First-principles data

| Crystal | Space group | Case | Theory | Remark | Result | experiment |
|---|---|---|---|---|---|---|
| Zn2LaTaN4 | I-4m2, No. 119 | - | DFT (PBE) | - | density of states within about 0.2 eV of the Fermi level 0.021 states/eV per atom | - |
| Mo4Se7S | - | sheet | GFN1-xTB (tight binding) | - | calculated smallest direct gap 1.322 eV | - |
| CoPtNi2Si4 | Pm, No. 6 | - | DFT (PBEsol) | - | volume 12.5 Å³ per atom | - |
| 1T-SnSe2 | P-3m1 | +3.6% shear strain between [1-100] and [0001] | r²SCAN+D3(BJ) | without LO-TO splitting | highest zone-center phonon frequency 251 cm⁻¹ | - |
| CdZn2O3 | Imm2, No. 44 | (100)-plane biaxial strain: +1.5%, cell clamped out of plane | PET-OMAD-S (machine-learned potential) | - | energy relative to the unstrained cell 5.244 meV/atom; mean in-plane stress, positive in tension 4.134 GPa | - |
| ZrTiSi2 | P21/m | -0.5% biaxial strain in the (010) plane | DFT (PBE) | - | lattice constant a 5.157 Å; lattice constant b 3.737 Å; lattice constant c 6.777 Å; density 4.966 g/cm³; mean distance to the nearest neighbour 2.547 Å; shortest distance from Si to its first shell of neighbours 2.427 Å | - |
| Cs2Au2I3Cl3 | Fmm2, No. 42 | -1.2% strain applied along the [001] axis | PET-OMAD-S+D3(BJ) (machine-learned potential) | - | energy relative to the unstrained cell 0.569 meV/atom; uniaxial stress, positive in tension -0.499 GPa | - |
| alpha-manganese(II) telluride | - | biaxial ε∥ = +2.4%, (0001) plane | SCAN | - | net magnetic moment 0.00 μB per atom | - |
| NaLaZr2O6 | Cm, No. 8 | - | DFT (PBEsol) | - | formation energy -3.22 eV per atom | - |
| Mn3Co3Ni4 | P4mm, No. 99 | - | MEAM (force field) | - | lowest optical phonon at the zone centre (negative if imaginary) 55.49 cm⁻¹ | - |
| Cd5S2Se2Te | I-4m2, No. 119 | biaxial ε∥ = -0.75%, (100) plane | r²SCANh | - | calculated smallest direct gap 1.466 eV | - |
| V2Fe2Al2O9 | P2, No. 3 | - | PBE+U | - | calculated gap between filled and empty bands at the mesh's k-points, which can be wider than the band gap (0 if under 0.1 eV) 1.86 eV | - |
| chalcopyrite MgSiN2 | I-42d | - | DFT (PBE) | - | energy relative to the Pna21 structure 29.51 meV/atom | - |
| Li6Hf2O7 | C2/c, No. 15 | biaxial ε∥ = +1.5%, (001) plane | PET-OMat-S (machine-learned potential) | - | volume 10.6 Å³ per atom | - |
| CrPCl | - | sheet, +3% uniaxial strain in its plane, at right angles to a shortest lattice vector | WC | doubtful | ionization potential 6.15 eV | - |
| Cd7ZnS8 | P3m1, No. 156 | biaxial ε∥ = -0.8%, (11-20) plane | HSE06@PBE | - | calculated band gap 2.19 eV | - |
| Cu2NbBiO6 | R-3, No. 148 | - | DFT (PBE) | - | density of states within about 0.2 eV of the Fermi level 0.646 states/eV per atom; spin polarisation near the Fermi level -87.83 %; largest spin moment on one atom 0.524 μB | - |
| In4Te2SeS | P3m1 | +4.5% biaxial strain in the (0001) plane, other dimensions held | PBE+D3(BJ) | doubtful: the gap is so narrow that the bands may be crossed or inverted | calculated band gap 0.11 eV | - |
| wurtzite ZnSe | P63mc | - | r2SCAN meta-GGA | - | density 5.269 g/cm³; mean distance to the nearest neighbour 2.453 Å; lattice constant a 3.999 Å; lattice constant c 6.570 Å; mean distance from the Zn site to its 4 nearest neighbours 2.454 Å | density 5.26 g/cm³ (wurtzite, 300 K), a = 4.003, c = 6.54 Å (single crystal) |
| TiSn2S5Se | P3m1, No. 156 | at the lattice parameters of HfSn2S5Se | r2SCAN meta-GGA | - | hole mass (harmonic mean over directions) 0.713 m_e | - |
| H4FePtO4 | P2/m, No. 10 | - | r²SCAN+rVV10 | - | density of states within about 0.2 eV of the Fermi level 0.162 states/eV per atom; spin polarisation near the Fermi level -15.82 %; largest spin moment on one atom 3.492 μB | - |
| Pb3Cd3S2Se4 | P4mm, No. 99 | biaxial ε∥ = -1.6%, (110) plane | DFT (PBE) | - | volume 25.5 Å³ per atom | - |
| sulvanite copper niobium sulfide | - | +2% strain along the [001] axis, no transverse cell relaxation | MACE-MPA-0 (machine-learned potential) | - | energy relative to the unstrained cell 2.287 meV/atom; uniaxial stress, positive in tension 1.674 GPa | - |
| Mo2Fe | Fmmm, No. 69 | +3% strain applied along the [001] axis | r2SCAN meta-GGA | - | net magnetic moment 0.78 μB per atom | - |
| silicon dioxide | C222_1, No. 20 | +1% strain applied along the [001] axis | r2SCAN meta-GGA | - | longest distance from O to its first shell of neighbours 1.614 Å; mean transverse strain 0.042 % | - |
| WMoSe2Te2 | P3m1, No. 156 | - | DFT-LDA | - | volume 21.4 Å³ per atom | - |
| Y3AlN4 | R-3m, No. 166 | at the lattice parameters of Y3ScN4 | DFT (PBE) | - | calculated smallest direct gap 1.273 eV | - |
| In4Ga4SSe7 | Pm, No. 6 | -2.4% strain applied along the [010] axis | PBE+D3(BJ) | - | volume 26.2 Å³ per atom | - |
| Al4AsP3 | P-43m, No. 215 | biaxial ε∥ = -0.75%, (111) plane | GFN1-xTB (tight binding) | - | volume 21.2 Å³ per atom | - |
| cubic BaTiO3 | Pm-3m | +1% uniaxial strain along [110] | rev-vdW-DF2 | - | hole mass (harmonic mean over directions) 1.095 m_e | - |
| Ta3NbNi8 | P3m1 | - | LAK | - | density of states within about 0.4 eV of the Fermi level 1.187 states/eV per atom | - |
| CdSbSnI | Pmmn, No. 59 | P = 1 GPa | PBE+D3(BJ) | - | density of states within about 0.2 eV of the Fermi level 0.367 states/eV per atom | - |